Simulation summary

[hybrid DFT (HSE06)] HfWO5 [I4mm, no. 107]: calculated bandgap = 2.94 eV
[DFT (PBE)] In2GaPSb2 [Imm2, no. 44], applied [100]–[001] shear of +3.6%: calculated bandgap = 0.00 eV
[DFT (r2SCAN)] FeCoF4 [Cmmm]: calculated bandgap = 0.00 eV
[revPBE] ordered Si0.5Ge0.125Sn0.375 [P2, no. 3], -1% isotropic strain within the (001) plane: calculated bandgap = 0.00 eV
[DFT (PBE)] CrB-type CaSi, -3% [010] uniaxial strain, lateral dimensions fixed: calculated bandgap = 0.00 eV
[PW91] Ru3Co2Ni [P-3m1, no. 164]: calculated bandgap = 0.00 eV
[DFT (LDA)] Ru2FePb [Fm-3m, no. 225]: calculated bandgap = 0.00 eV
[GW (G₀W₀@PBE)] ordered SnS1.5Te0.5 [C2, no. 5], at 1.5 gigapascals: calculated bandgap = 2.03 eV
[HSE06@PBE] ordered In0.5Ga0.25Al0.25P [P3m1, no. 156], P3m1 ordering, 40% unlike pairs: calculated bandgap = 1.53 eV [lab value: In0.5Ga0.25Al0.25P (alloy, F-43m): band gap = 2.25 eV (disordered alloy, at direct-indirect crossover composition)]
[DFT (PBEsol)] TiSiC2 [P63mc, no. 186], -0.8% axial strain in the [0001] direction: calculated bandgap = 0.98 eV
[DFT (PBE)] CdCl2 [R-3m, no. 166]: calculated bandgap = 3.43 eV [lab value: band gap = 6.4 eV (single crystal, near-normal-incidence reflectance)]
[optB88-vdW] ZrMoN2 [Pmma, no. 51]: calculated bandgap = 0.00 eV
[HSE06@PBE] In2GaAlO6 [Cm], -2.4% biaxial strain in the (100) plane: calculated bandgap = 3.41 eV
[hybrid DFT (HSE06)] CoPtF4 [Cmmm, no. 65] (remark: doubtful: the run may have ended in a false, metastable or unconverged electronic or spin state): calculated bandgap = 2.54 eV
[AM05] B3AsSb2 [I-4m2, no. 119]: calculated bandgap = 0.80 eV
[HSE06@PBE] ordered LiTa0.5Nb0.5O3 [R3, no. 146], R3 ordering, 77% unlike pairs: calculated bandgap = 5.05 eV
[DFT (PBE)] GeTiCSn [Pmm2, no. 25], -0.5% isotropic strain within the (001) plane: calculated bandgap = 0.00 eV
[rev-vdW-DF2] Sr2NbTiO6 [P4/mmm], +3% biaxial strain in the (110) plane, other dimensions held: calculated bandgap = 0.00 eV
[DFT (LDA)] stishovite (SiO2) [P42/mnm, no. 136] (remark: doubtful): calculated bandgap = 5.98 eV [lab value: optical gap = 8.75 eV (single crystal, 290 K, optical absorption threshold)]
[PBE+D3(BJ)] AsSbSTe2, free-standing 2D crystal, -1.5% in-plane biaxial strain: calculated bandgap = 1.00 eV
[hybrid DFT (HSE06)] Li2LuInI6 [Fm-3m, no. 225]: calculated bandgap = 2.28 eV
[vdW-DF] CuAu-ordered Ga0.5Al0.5N [P-4m2, no. 115], +1% isotropic strain within the (001) plane: calculated bandgap = 2.64 eV
[HSE06@PBE] ZrSi3O8 [R3m, no. 160], at 1.5 gigapascals: calculated bandgap = 6.13 eV
[DFT (PBE)] CoPtAl2 [Imm2]: calculated bandgap = 0.00 eV